Simulation summary

Crystal	Space group	Case	measured	Method	Remark	Result
Co₂CaSi₂N(100) slab	I4/mmm	5.5 Å slab	-	r2SCAN	-	mean nearest-neighbour (NN) spacing 1.998 Å; separation of the film's two opposite outermost atomic planes 3.851 Å; shortest interatomic contact 1.688 Å
AgAlTe2	I-42d	Hf substituting for Al, 1 in 10	undoped AgAlTe2 (I-42d): band gap 2.27 eV (300 K, room-temperature measurement quoted from Tell et al.)	HSE06	-	calculated largest Eg near the Fermi energy 1.223 eV; calculated E_gap (HOMO-LUMO) 0.846 eV; total spin moment per cell 1 μB; maximum site-projected spin moment 0.572 μB
ZrHf₄S₉Se	P3m1	-	-	DD-RSH-CAM	-	calculated largest Eg near the Fermi energy 1.440 eV; calculated E_gap (HOMO-LUMO) 1.440 eV
AuRb₄I₂Cl	P2/m	point defect I(Cl)×, calculated in a cell of 32 atoms	-	GW (G₀W₀@PBEsol)	-	calculated largest Eg near the Fermi energy 5.386 eV; calculated E_gap (HOMO-LUMO) 5.386 eV
BiRhS₂	R3̄m	point defect S(Rh)×, pure-element reservoirs, 28-atom supercell	-	HSE06	doubtful: it includes the strain energy of another functional's geometry	formation energy 4.23 eV
LaAgZn2	Fm-3m	neutral Zn vacancy, 32-atom cell, from the pure elements	-	AM05	doubtful: it includes the strain energy of another functional's geometry	formation energy 0.70 eV
InNb₄Te₄Se₄(001) slab	F4̄3m	5.5 Å slab	-	r2SCAN	-	surface formation energy 0.31 J m-2
Ru₂MoHf₃(110) slab	P4/mmm	6.8 Å slab	-	r2SCAN+SOC	-	work function φ 4.46 eV
Ni₂PdP(001) slab	Cmcm	9.7 Å slab	-	HSE06	-	density of states within about 0.2 eV of the Fermi energy 0.394 states/eV per atom
Zn₂MgSr₅	Fmmm	-	-	PBEsol	-	density of states within about 0.4 eV of the Fermi energy 1.128 states/eV per atom
α-UO3	P-3m1	(10-10) surface, 9.8 Å film	-	r2SCAN	-	surface formation energy 0.74 J m-2
Pt₃V(0001) slab	P6₃/mmc	8.9 Å slab	-	PBEsol	-	work function φ 5.39 eV
Ge₂OF₄	Cc	point defect V(F)× (site 4 of 4), calculated in a cell of 28 atoms	-	LDA	doubtful: the moment doesn't fit the electron count, so bands are partly filled on this k-mesh	total spin moment per cell 0.500 μB; maximum site-projected spin moment 0.227 μB
SnNiZr₄	P4/mcc	point defect Cd(Sn), 1 of 4 replaced	-	PBEsol	-	density of states within about 0.4 eV of the Fermi energy 1.246 states/eV per atom
ScLuO₃	Pnma	-	-	vdW-DF-cx	-	calculated smallest valence-to-conduction band gap at the same k-point 4.686 eV
In₂Hf	-	thin film exposing the (010) face, ~14 Å thick, outermost In replaced by Cd	-	HISS	-	density of states within about 0.2 eV of the Fermi energy 0.446 states/eV per atom